Q: What does GGA-PBE give for monoclinic Hf4CN3 (space group C2/m, monoclinic) (+3% isotropic strain within the (001) plane)?
A: The lattice constant a is 11.03 Å, the b-axis lattice constant is 3.325 Å, the unit-cell parameter c is 5.504 Å, the density is 12.84 g cm⁻³, the average nearest-neighbour interatomic distance is 2.267 Å and the minimum first-shell distance around C is 2.260 Å.

Task: estimate the r2SCAN meta-GGA result for orthorhombic ZrNiSi2 (space group Pmc2_1, orthorhombic).
Answer: lattice constant a 2.952 Å, b-axis lattice constant 6.813 Å, unit-cell parameter c 5.964 Å, density 5.707 g cm⁻³, average nearest-neighbour interatomic distance 2.442 Å and minimum first-shell distance around Zr 2.740 Å

Task: estimate the GGA-PBE result for monoclinic MnFe2CoB2 (space group Cm, monoclinic) (-0.8% isotropic strain within the (001) plane).
Answer: lattice constant a 7.008 Å, b-axis lattice constant 4.146 Å, unit-cell parameter c 5.033 Å, density 7.817 g cm⁻³, average nearest-neighbour interatomic distance 2.121 Å and minimum first-shell distance around B 2.072 Å

Q: What does GGA-PBE give for orthorhombic YF3 (yttrium trifluoride) (space group Pnma, orthorhombic)?
A: The lattice constant a is 6.193 Å, the b-axis lattice constant is 6.921 Å, the unit-cell parameter c is 4.821 Å, the density is 4.689 g cm⁻³, the average nearest-neighbour interatomic distance is 2.247 Å and the minimum first-shell distance around Y is 2.186 Å.
Measurements on it find a = 6.367, b = 6.858, c = 4.393 Å (orthorhombic beta-YF3 type, 293 K, Pnma setting, X-ray diffraction, on the paper's own axes) and a density of 5.069 g/cm³.